First-principles data

| Crystal | Space group | Case | Functional | Magnetic moment [Bohr magnetons per atom] | measured |
|---|---|---|---|---|---|
| CoAuCu | P3m1, no. 156 | at 7.5 GPa | PBEsol | 0.00 | - |
| L10 NiFe | - | +1.5% uniaxial strain along [001] | revPBE | 1.64 | unstrained NiFe (alloy, Fm-3m): saturation moment per atom 1.64 μB (magnetic induction) |
| cobalt aluminide | R-3m, no. 166 | - | PBE | 0.31 | - |
| Cr₂HfZrN₄ | Cmmm, no. 65 | -1.5% biaxial strain in the (001) plane | SCAN | 0.70 | - |
| Be₄TiV | F-43m, no. 216 | +2.4% biaxial strain in the (110) plane | PBEsol | 0.38 | - |
| CrNbSe₄ | Cmmm, no. 65 | - | r²SCAN | 0.48 | - |
| Y₃Co₂Si₂ | Pbcm, no. 57 | - | PBE | 0.00 | - |
| MnCo₃P₄O₁₆ | Pm, no. 6 | - | PBE+U | 0.00 | - |
| PdNi₃ | C2/m, no. 12 | - | PBE | 0.58 | Ni0.75Pd0.25 (alloy, Fm-3m): saturation moment per atom 0.59 μB |
| LiAsCr4O8 | Imm2 | - | PW91 | 0.00 | - |
| BaCoF₄ | Cmc2₁, no. 36 | +1% biaxial strain in the (001) plane, other dimensions held | LDA | 0.50 | - |
| NiAs-type CrSb | P63/mmc | - | LDA | 1.25 | - |